DFT results

| Formula | Space group | measured | Method | Remark | Static ε_r |
|---|---|---|---|---|---|
| B1 lithium chloride | - | static permittivity 11.05 (static) | r²SCAN+D3(BJ)-ATM | - | 11.3 |
| KO3Br | R3m, #160 | static permittivity 7.3 (295 K, dielectric measurement at 2 MHz) | PBEsol | - | 6.9 |
| B3 aluminum arsenide | - | static permittivity 10.06 (300 K, derived from the measured refractive index) | PBE | - | 11.6 |
| NaK2N9 | C2/m, #12 | - | PBEsol | - | 4.7 |
| GaAl2Li3O6 | C2/m, #12 | - | PBEsol | - | 12.8 |
| TiGe3O8 | Immm, #71 | - | PBE | - | 30.0 |
| MgCaSr2F8 | I4/mmm, #139 | - | r2SCAN | - | 12.3 |
| AlGaIn2O6 | R-3, #148 | - | PBEsol | - | 23.3 |
| CdMgTe2 | Cm, #8 | - | PBEsol | doubtful | 9.6 |
| CsCl | Pm-3m | static permittivity 6.95 | LDA | - | 7.3 |
| Ga2AlLi3O6 | C2/m, #12 | - | PBEsol | - | 14.4 |
| GaS (gallium(II) sulfide) | Pnnm, #58 | GaS (P63/mmc): static permittivity 8.63 (average over crystal directions) | PBEsol | - | 13.3 |
| RbO3I | R3m, #160 | - | PBEsol | - | 8.6 |
| zinc-blende indium phosphide | - | static permittivity 12.5 (300 K, semi-insulating, microwave transmission interference) | PBEsol | doubtful | 15.8 |
| AlSb (aluminum antimonide) | F-43m, #216 | static permittivity 11 (zincblende) | PBE | doubtful | 13.5 |
| zinc-blende ZnS | F-43m, #216 | static permittivity 8.3 (sphalerite, mineral) | PBEsol | - | 9.0 |
| NbLi3S4 | P-43m, #215 | - | PBEsol | - | 4.1 |
| AlY2Sc3N6 | C2, #5 | - | PBE | - | 52.4 |
| Se5S | C2, #5 | - | PBE+D3(BJ) | doubtful | 20.4 |
| TiZrHf2O8 | C222, #21 | - | PBE | - | 23.6 |
| CdMg2S3 | Cmc2_1, #36 | - | PBEsol | - | 7.5 |
| MgSiAsP | I212121 | - | PBEsol | doubtful | 12.0 |
| CsPt2Se3 | R-3m | - | PBEsol | doubtful | 11.9 |
| Zn2CdMgO4 | Amm2, #38 | - | PBEsol | doubtful | 9.7 |